According to HSE06, a neutral zirconium monovacancy (VZr) (next to 4 Hf and 8 Zr) in Hf-Zr-In compound HfZr6In (space group P4/mmm, #123) (32-atom cell) has a density of states within about 0.4 eV of the Fermi level of 0.929 states/eV per atom. At the r²SCAN+rVV10 level, the (001) surface of CoI2O6 (space group P21) (9.3 Å film) shows a calculated band gap of 1.86 eV. In the lab, bulk CoI2O6 (P21) shows a band gap of 3.7 eV (powder, optical absorption edge). At the MACE-MPA-0 (machine-learned potential) level, La4Mg4N4OS3 (space group Cm, #8) shows a formation energy of -1.45 eV/atom. At the PBEsol level, the Ru-Ir compound Ru9Ir (space group P-6m2, #187) shows a shear modulus (Hill average) of 211.8 GPa, a Young's modulus (Hill average) of 529.5 GPa, an elastic constant C11 of 632.8 GPa, an elastic constant C12 of 207.0 GPa, an elastic constant C13 of 196.7 GPa and an elastic constant C33 of 708.2 GPa. According to LDA, the (101) facet of tetragonal scheelite bismuth vanadate (14.0 Å film) (remark: doubtful: it includes the strain energy of another functional's geometry) has a surface energy of 0.69 J/m2. At the PBEsol level, a gallium substitutional on boron (GaB) in B2O6PtSr (space group R-3, #148) (1 in 8) shows a substitution energy of 2.51 eV. At the HSE06 level, the (010) facet of iron silicide (Fe11Si) (space group Cmmm, #65) (17.7 Å film) shows a net magnetic moment of 2.47 μB/atom. At the HSE06 level, the (10-10) facet of La-Sc-Ni-Ga compound LaScNi2Ga2 (space group P-3m1, #164) (3.7 Å film) (remark: doubtful: it includes the strain energy of another functional's geometry) shows a surface energy of 1.59 J/m2. According to BLYP+U, copper zinc bromide (Cu2ZnBr4) (space group P-42m, #111) has a hole mass (harmonic mean over directions) of 1.084 m_e. At the MS-PBEl level, SrCaYAgSe4 (space group P2/m) shows a mean electron effective mass of 0.47 m_e. At the HSE06 level, the (110) surface of Fe4Ge (space group I4/m) (4.4 Å film) shows a density of states within about 0.2 eV of the Fermi level of 0.342 states/eV per atom, a spin polarisation near the Fermi level of -43.74 % and a largest spin moment on one atom of 3.221 μB. At the PBEsol level, an yttrium substitutional on niobium (YNb) in ilmenite-type lithium niobate (1 in 8) shows a calculated widest gap near the Fermi level of 3.532 eV and a calculated gap between filled and empty levels of 3.532 eV. When undoped LiNbO3 (R3c) is measured, the band gap is 4.0 eV (approximate).